Calculations on W$_{4}$SSe$_{7}$ (space group P3m1, #156) with optB88-vdW yield a cell volume per atom of 21.0 Å³/atom.
In experiments on unstrained CaCO3 (Pnma), the volume is 11.35 Å³/atom (diffraction). Calculations on CaCO$_{3}$ (calcium carbonate) (space group Pnma, #62) (-0.8% biaxial strain in the (001) plane) with r²SCAN yield a cell volume per atom of 12.4 Å³/atom.